First-principles data

With MN12-SX, we obtain for Nb2MoO8 (space group P1) (+2.4% biaxial strain in the (001) plane, other dimensions held) a calculated band gap Eg of 3.79 eV.

With HLE17, we obtain for Ga3AlAsSb3 (space group Pmm2, orthorhombic) (under biaxial strain of +2.4% in the (100) plane) a calculated band gap Eg of 0.00 eV.

Calculations on H3BOF4 (space group P-1, triclinic) (at 6 GPa) with DD-r2SCANH yield a calculated band gap Eg of 14.97 eV.

Calculations on 4H-SiC (space group P63mc) with GW (G0W0 from HSE06) yield a calculated band gap Eg of 3.52 eV. When it is measured, the band gap is 3.26 eV (4H polytype).

With mBJ, we obtain for Lu2AsPO8 (space group I-4m2, tetragonal) a calculated band gap Eg of 6.48 eV.

Calculations on B3N2P (space group I-4m2) with DD-r2SCANH yield a calculated band gap Eg of 2.44 eV.

With HSE, we obtain for K2ScSbTe3S (space group Pm) (+2.4% uniaxial strain along [001]) a calculated band gap Eg of 1.92 eV.

With RS-DDH, we obtain for Zr2Sn2PtS10 (space group P-3m1, trigonal) (at 0.5 GPa) a calculated band gap Eg of 1.26 eV.

Calculations on Cs4TlI4Cl (space group I4, tetragonal) (uniaxially strained by +1.6% along [100]) with DD-RSH-CAM yield a calculated band gap Eg of 6.17 eV.

Calculations on PtRh2Zn (space group Cmmm, orthorhombic) with HSE12 yield a calculated band gap Eg of 0.00 eV.

Calculations on Hf2SnSb3 (space group P-4m2) (+1.5% biaxial strain in the (100) plane) with r²SCAN yield a calculated band gap Eg of 0.00 eV.

With SG4, we obtain for TiTaGe2 (space group Pmmm) a calculated band gap Eg of 0.00 eV.